Calculated properties

Formula, Space group, Case, measured, Theory, Remark, Computed bandgap energy [eV]
high-temperature Ru2Ge3, -, -, "band gap 0.34 eV (tetragonal high-temperature phase, high-temperature phase, gap derived from resistivity, resistivity vs temperature)", TPSSh, -, 0.82
orthorhombic Sb2OS2 (100) surface, #36, 5.8 Å thick, -, HISS+SOC, "doubtful: the cells may differ in a second way, such as a distortion that only some of them made, so their differences needn't come from the stated change", 1.80
tetragonal Zr2Co, #140, -, "band gap 0 eV (a metal, no gap)", HSE06, -, 0.00
tetragonal NpRh2Ge2 (100) surface, #139, 4.0 Å thick, -, r2SCAN+SOC, -, 0.00
LaZrCu, Cmcm, "(001) surface, 7.4 Å film", -, HSE06, -, 0.00
monoclinic IrP2, #14, -, "optical gap 1.0 eV (arsenopyrite, powder, 295 K, approximate, diffuse reflectance)", HSE06, -, 1.27
Al3As2Sb, P63mc, "(10-10) surface, 10.7 Å film", -, HSE12s, -, 1.45
tetragonal LaRuIrB2, #119, -, -, HSE06, -, 0.00
monoclinic Pd4Cu3In2 (010) surface, #12, 8.1 Å thick, -, HISS, -, 0.00
Zr3CoBi, P21/m, "(100) surface, 13.5 Å film", -, optB86b-vdW, -, 0.00
CaNbB4, -, "thin (11-20)-oriented layer, approximately 8 Å thick, with Ba on the outermost Ca sites", -, HISS, -, 0.00
cubic Mg2NiCu (110) surface, #225, 6.5 Å thick, -, r2SCAN+rVV10, -, 0.00
hexagonal ScIrGa (10-10) surface, #189, 6.1 Å thick, -, HSE06, -, 0.00
monoclinic Pb4O2SBr2, #12, "two-dimensional structure, 2-layer stack", -, HSE06, -, 2.53
trigonal SrSn2Te3, #164, -, -, HISS, -, 1.19
CaY4Pt5, -, "thin (101)-oriented layer, slab thickness ca. 10 Å, Miller indices {510} in the underlying cubic lattice, Au substitution at the outermost Pt positions", -, PBEsol, -, 0.00
monoclinic Na2AlBS4, #5, -, -, HSE06, -, 4.80
triclinic ordered Na0.75Li0.25H3Si2O6, #1, -, -, PBEsol, doubtful: the cell isn't fully relaxed, 5.18
tetragonal Ir8Al (001) surface, #139, 3.8 Å thick, -, r²SCAN, -, 0.00
monoclinic ordered Mg0.5Hg0.5S (010) surface, #8, 6.2 Å thick, -, HSE06, -, 2.77
orthorhombic HfTiBi (100) surface, #62, 10.9 Å thick, -, r2SCAN+SOC, -, 0.00
hexagonal BaGa5, #191, -, -, HSE06, -, 0.00
rhombohedral AgCuZn2 (11-20) surface, #166, 4.1 Å thick, -, PBEsol, -, 0.00
monoclinic WInO4 (001) surface, #14, 10.6 Å thick, -, HSE06, -, 2.09